DFT results

When a 2D form of SnPtS4 is calculated with DFT (PBEsol), the electron affinity is 4.89 eV.

We ran DFT (PBEsol) on Ca4PSbO [Amm2, No. 38] (Amm2-type order, 67% pairs of dissimilar atoms) and found that its density is 3.384 g/cm³, its mean distance to the nearest neighbour is 2.582 Å, its lattice constant a is 6.438 Å, its lattice constant b is 6.456 Å and its lattice constant c is 15.54 Å.

When Li2TaNbO6 [R-3, No. 148] (biaxial ε_∥ = +1%, (10-10) plane) is calculated with DFT (PBE), the lattice constant c is 13.99 Å, the density is 5.788 g/cm³, the mean distance to the nearest neighbour is 2.003 Å, the shortest distance from O to its first shell of neighbours is 1.995 Å, the longest distance from O to its first shell of neighbours is 2.039 Å and the strain normal to the (10-10) plane is -0.593 %.

We ran DFT (PBEsol) on PbTa2O6 [Pnma, No. 62] (uniaxial [001] strain of +0.8%) (remark: doubtful) and found that its hole mass (harmonic mean over directions) is 0.925 m_e.

When Ti4VCN4 [R3m, No. 160] is calculated with GFN1-xTB (tight binding), the lowest optical phonon at the zone centre (negative if imaginary) is 101.4 cm⁻¹.

We ran PET-OMat-S (machine-learned potential) on HfVCN [R3m] and found that its volume is 10.6 Å³/atom.

We ran PW91 on Fe5Mo3 [Im-3m, No. 229] (biaxial ε_∥ = +3.6%, (111) plane) and found that its magnetic moment is 1.20 μB/atom.

When rhombohedral BaTiO3 is calculated with DFT (PBE), the volume is 13.5 Å³/atom. In experiments on it, the volume is 12.84 Å³/atom (diffraction).